LDA run on trigonal PbMgS2 (P3m1) finished: frequency of the lowest Γ-point optical mode (negative values denote imaginary frequencies) = 16.73 1/cm
rigid-ion Morse (force field) run on rutile GeO2 (P42/mnm), uniaxial [110] strain of +0.75% finished: frequency of the lowest Γ-point optical mode (negative values denote imaginary frequencies) = 218.0 1/cm
PBE+U run on monoclinic Ca3Co2Si4O14 (Cm) finished: unit-cell parameter a = 11.23 Å, b-axis lattice constant = 11.02 Å, c = 5.147 Å, conventional unit cell angle β = 92.00 degrees
revPBE run on FeNbS4 (P-6m2) finished: net spin moment = 0.27 μB/atom
PET-OMat-S+D3(BJ) (machine-learned potential) run on hexagonal TlGaSSe (P-6m2) finished: frequency of the lowest Γ-point optical mode (negative values denote imaginary frequencies) = 17.10 1/cm
PBEsol+U run on LaTiO3 (P-3m1), at 10 GPa finished: max. atomic spin moment m_s = 0.700 μ_B [measured: LaTiO3 (orthorhombic perovskite, GdFeO3-type, Pnma) at ambient pressure: ordered moment 0.57 μB (for Ti, neutron powder diffraction)]
PBEsol run on monoclinic Na2Sb2TeSe3 (Pm), -3% biaxial strain parallel to (001), zero out-of-plane strain finished: frequency of the lowest Γ-point optical mode (negative values denote imaginary frequencies) = 41.69 1/cm
PBEsol run on cubic Sr2CuSbO6 (Fm-3m), uniaxial [001] strain of +1% finished: net spin moment = 0.00 μB/atom